Simulation summary

Calculations on the (1 1 0) surface of Hf₄MoPd [P4/mmm] (11.7 Å thin film) with optB88-vdW yield a work function of 4.40 eV.
Calculations on Sn-site Bi in wurtzite-stannite Ag₂HgSnS₄ (1 out of 4) with r2SCAN+D3(BJ)-ATM yield a net spin moment of the cell of 0.979 μB and a largest spin moment on one atom of 0.168 μB.
With HLE16, we obtain for N-site S in HgCoC₄N₄Se₄ [P1] (1 out of 8) a net spin moment of the cell of 5 μB and a largest spin moment on one atom of 2.559 μB.
With r2SCAN meta-GGA, we obtain for Ti substituting for Ta (site 3 of 3) in Ta3WO6 [R3] (1 in 12) a substitution energy of -2.54 eV.
Calculations on the (1 1 0) surface of TaNb₂W₃ [P4/mmm] (9.1 Å thin film) with vdW-DF-cx yield a work function of 4.80 eV.
With r2SCAN+rVV10, we obtain for Al-site Zn in In₃GaAl₂N₆ [C2] (1 out of 8) a theoretical widest gap near the Fermi level of 1.215 eV and a theoretical gap between filled and empty levels of 0.000 eV.
Calculations on a 2D sheet of PtSSe [P3̄m1] (number of layers: 3) with r2SCAN+D3(BJ) yield a cleavage energy of 0.45 J/m².
With MVS, we obtain for a neutral O interstitial in BaH2O7Br2 [C2/c] (24-atom cell) a theoretical widest gap near the Fermi level of 4.462 eV and a theoretical gap between filled and empty levels of 4.462 eV.
Calculations on Ge-site Sn (site 2 of 3) in Ge₃Sb₂SeTe₅ [P1] (1 out of 9) with BEEF-vdW (remark: doubtful) yield a density of states within about 0.4 eV of the Fermi level of 0.269 states/eV per atom.
With r2SCAN meta-GGA, we obtain for Au substituting for Pd (site 1 of 3) in Sr2Pd4ZnP3 [C222] (1 in 12) a density of states within about 0.4 eV of the Fermi level of 0.434 states/eV per atom.
With HSE06 hybrid DFT, we obtain for Mg₂CdZn₅O₈ [P3m1] a theoretical widest gap near the Fermi level of 1.787 eV and a theoretical gap between filled and empty levels of 1.787 eV.
Calculations on trirutile magnesium ditantalate with B3LYP yield a theoretical widest gap near the Fermi level of 4.653 eV and a theoretical gap between filled and empty levels of 4.653 eV. In the lab, it shows an optical gap of 4.28 eV (at an unstated temperature, from the absorption edge in transmission, on a single crystal).
Calculations on Sr-site La in Sr₂IrPt₃Ge₄ [C222] (1 out of 6) with HSE03 yield a density of states within about 0.4 eV of the Fermi level of 0.358 states/eV per atom.
Calculations on a neutral Ni-on-Ru antisite in RuNi6Cu [P4/mmm] (32-atom cell) with r2SCAN meta-GGA yield a density of states within about 0.4 eV of the Fermi level of 1.009 states/eV per atom, a spin polarisation near the Fermi level of -46.45 %, a net spin moment of the cell of 21.29 μB and a largest spin moment on one atom of 1.606 μB.
Calculations on the (0 1 0) surface of CeRuSn [C2/m] (4.8 Å thin film) with HSE06 hybrid DFT yield a density of states within about 0.2 eV of the Fermi level of 0.438 states/eV per atom.
Calculations on RbK₂MoSe₄ [I4̄2m] with GGA-PBEsol yield a magnetic moment of 0.11 μB per atom.
With PET-OMat-S (machine-learned potential), we obtain for Co-site Fe (next to 6 Co) in TiTa₃Co₇Cu [P3m1] (1 out of 21) a substitution energy of -0.03 eV.
With r2SCAN meta-GGA, we obtain for Cs₂K₂SnGeF₁₂ [C2] an energy of mixing from CsKSnF6 and CsKGeF6 in the P312 structure of 0.837 meV/atom.
Calculations on the (1 0 0) surface of BaAuSn₃ [I4mm] (10.0 Å thin film) with r2SCAN meta-GGA yield a mean distance to the nearest neighbour of 2.923 Å, a distance between the film's outermost nuclei of 7.906 Å and a shortest distance between two atoms of 2.676 Å.
Calculations on a neutral Sn-on-Rh antisite (site 3 of 3) in Rh₄Sn₅ [Fmmm] (36-site supercell) with r2SCAN meta-GGA yield a density of states within about 0.4 eV of the Fermi level of 0.355 states/eV per atom.
Calculations on Zn-site Ni (next to 1 W, 5 Zn and 8 Zr) in Zr₄WZn₃ [P4/mmm] (1 out of 12) with r2SCAN+rVV10 yield a substitution energy of 0.34 eV.
With GGA-PBEsol, we obtain for the (100) surface of FePt2Ni8 [C2/m] (12.3 Å film) a surface energy of 2.61 J/m².
With GGA-PBEsol, we obtain for the (101̄0) surface of Mg₃Pt₂PdGa₃ [P6̄2m] (12.0 Å thin film) a surface energy of 1.36 J/m².
Calculations on a neutral O monovacancy (next to 1 Mg and 1 Ta) in Ba₃MgTaNbO₉ [P3m1] (vs. pure elements, 30 atoms/cell) with HSE06 hybrid DFT (remark: doubtful: it includes the strain energy of another functional's geometry) yield a formation energy of 6.55 eV.
Calculations on BaSrZr₂As₄O₁₆ [C2/m] with GGA-PBEsol (remark: doubtful) yield a hole mass (harmonic mean over directions) of 3.751 m_e.
Calculations on the (1 0 0) surface of YMnFeGe₂ [I4̄m2] (7.8 Å thin film) with MS-B86bl (remark: doubtful: it includes the strain energy of another functional's geometry) yield a surface energy of 1.56 J/m².
Calculations on the (101̄1) surface of diniobium trioxide [R3̄] (12.5 Å thin film) with HSE06 hybrid DFT yield an electron affinity of 3.80 eV.
Calculations on LaPtSi₂ [Cmcm] with AM05 yield a density of states within about 0.4 eV of the Fermi level of 0.371 states/eV per atom.
With r2SCAN+rVV10, we obtain for Ge₂Sb₄S₃Te₅ [Cm] a lattice constant a of 7.119 Å, a lattice constant b of 4.109 Å and a lattice constant c of 26.90 Å.
Calculations on Al-site Hg (site 2 of 2) in Ga₂AlN₃ [Pm] (1 out of 8) with r2SCAN meta-GGA yield a lattice constant a of 5.490 Å, a lattice constant b of 3.176 Å, a lattice constant c of 7.760 Å, a mean distance from the doped site to its 4 nearest neighbours of 2.213 Å and a change in volume per atom of 2.036 %.
With GGA-PBEsol, we obtain for ZnAlSbTe [R3m] a volume of 28.5 Å³ per atom.
With r2SCAN meta-GGA, we obtain for the (0001) surface of Sc₂Ni₆Si [P3̄m1] (21.2 Å thin film) a surface energy of 1.74 J/m².